Computed values

## FeCo3Zn4 (P4/mmm), +3% equibiaxial strain in (001), other strain components zero
SevenNet-0 (machine-learned potential) results
E(ε) − E(0): 21.23 meV atom⁻¹
mean biaxial stress (tension positive): 8.274 GPa

## ZnGaSnBi3 (Imm2)
r2SCAN+D3(BJ) results
DOS within ~0.2 eV of E_F: 0.099 states/eV per atom

## Mg3In2Ge3 (Immm), lattice parameters set to Mg3In2Sn3 values
SG4 results
DOS within ~0.2 eV of E_F: 0.432 states/eV per atom

## AuCu4In (Cmmm), lattice parameters set to AuAg4In values
AM05 results
DOS within ~0.2 eV of E_F: 0.324 states/eV per atom

## C18H4Cl4N4S4 (P-1)
PET-MAD-S 1.6+D3(BJ) (machine-learned potential) results
average volume per atom: 13.6 Å3/atom
experiment: volume = 13.47 Å³/atom (93 K, diffraction)

## CsK2AsO4 (I-42m)
DFT-PBEsol results
average volume per atom: 20.0 Å3/atom

## As2S3 (P-1), ε_biax = +1% in the (001) plane
rev-vdW-DF2 results
m_h* (harmonic average over directions): 1.260 m0
E(ε) − E(0): 0.673 meV atom⁻¹
mean biaxial stress (tension positive): 0.521 GPa

## Sc4AgNi2Hg (R-3m)
BEEF-vdW results
calculated energy band gap: 0.00 eV

## Te2O2SeS (Pm)
DFT (LDA) results
m_h* (harmonic average over directions): 0.821 m0

## CuCr5Se8 (F-43m), ε_biax = -2.4% in the (001) plane
PBEsol+DMFT results
long-time d-shell moment in the paramagnet (maximum over sites): 3.861 Bohr magnetons
highest instantaneous on-site magnetic moment of the d electrons: 4.021 Bohr magnetons

## Y3Ga2SnGe (Cm)
hybrid DFT (HSE06) results
DOS within ~0.2 eV of E_F: 0.418 states/eV per atom

## CdGeTeO6 (P-31c)
B1WC results
remark: doubtful: it includes the strain energy of another functional's geometry
energy relative to the P312 ordering: -0.281 meV atom⁻¹

## rhombohedral perovskite KNbO3, ε_biax = -1% in the (10-10) plane
DFT-PBEsol results
average volume per atom: 12.7 Å3/atom
experiment: unstrained KNbO3 (P4mm): volume = 12.98 Å³/atom (diffraction)

## Nb5VCoAg (Pmm2)
PET-OMat-S (machine-learned potential) results
average volume per atom: 16.7 Å3/atom

## CdZnTe2 (Pna21), -1.2% uniaxial strain along [001]
mBJ results
electron effective mass: 0.15 m0

## SrPbLa2CoTe2O12 (R3)
hybrid DFT (HSE06) results
remark: doubtful: two programs disagree under PBEsol
calculated energy band gap: 3.78 eV

## ZrSnO4 (Pmm2)
DFT-PBEsol results
energy relative to the I41md ordering: -13.47 meV atom⁻¹

## Cs3SO4Cl (P-43m)
DFT-PBEsol results
electron effective mass: 0.47 m0

## pyrochlore-type La2Zr2O7, ε_biax = +2.4% in the (111) plane
SCAN+rVV10 results
calculated energy band gap: 4.45 eV

## Rb2Sc2P2S (I4/mmm)
DFT (r2SCAN) results
DOS within ~0.2 eV of E_F: 0.275 states/eV per atom

## C4H11NO2Te (Pmn21), at p = 3 GPa
r2SCAN+D3(BJ) results
distance from H to its farthest first-shell neighbor: 1.095 Å
ΔV/V_0: -14.64 %

## CdSn2ZnO4 (Cmmm)
DFT (LDA) results
ΔE_f: -1.32 eV/atom

## Hf2NbS3Te3 (P3m1), ε_biax = -2% in the (0001) plane
rev-vdW-DF2 results
remark: doubtful
E(ε) − E(0): 7.948 meV atom⁻¹

## Na2ZnSnSe4 (I-42m), at p = 1 GPa
LMBJ results
m_h* (harmonic average over directions): 0.755 m0

## La3Pt3Bi4 (I-43d), +2% equibiaxial strain in (001), other strain components zero
DFT-PBEsol results
DOS within ~0.4 eV of E_F: 0.807 states/eV per atom
E(ε) − E(0): 11.18 meV atom⁻¹
mean biaxial stress (tension positive): 3.339 GPa

## BeMg4Te5 (I-4)
hybrid DFT (HSE06) results
calculated energy band gap: 3.33 eV

## TaFeAs (P-62m)
PET-OMat-S (machine-learned potential) results
remark: without LO-TO splitting
highest optical phonon frequency at Γ: 292 cm^-1

## Cr3Ir13 (Amm2)
DFT (r2SCAN) results
remark: doubtful: two programs disagree under PBEsol
mass density: 19.75 g/cm3

## Hf2FePtSb2 (I-42d), ε_biax = +2.4% in the (001) plane
hybrid DFT (HSE06) results
calculated energy band gap: 1.46 eV

## MnAu2Ag6 (P-1), uniaxial strain ∥ [100]: +2%
v2-sregTM results
DOS within ~0.2 eV of E_F: 0.331 states/eV per atom
spin polarization ratio near the Fermi energy: -17.98 %
highest spin magnetic moment among all atomic sites: 4.039 Bohr magnetons

## Cr2WCo5 (Cmmm)
AM05 results
average volume per atom: 10.8 Å3/atom

## Li2PbSnS2Se2 (P-421m)
hybrid DFT (HSE06) results
average volume per atom: 25.3 Å3/atom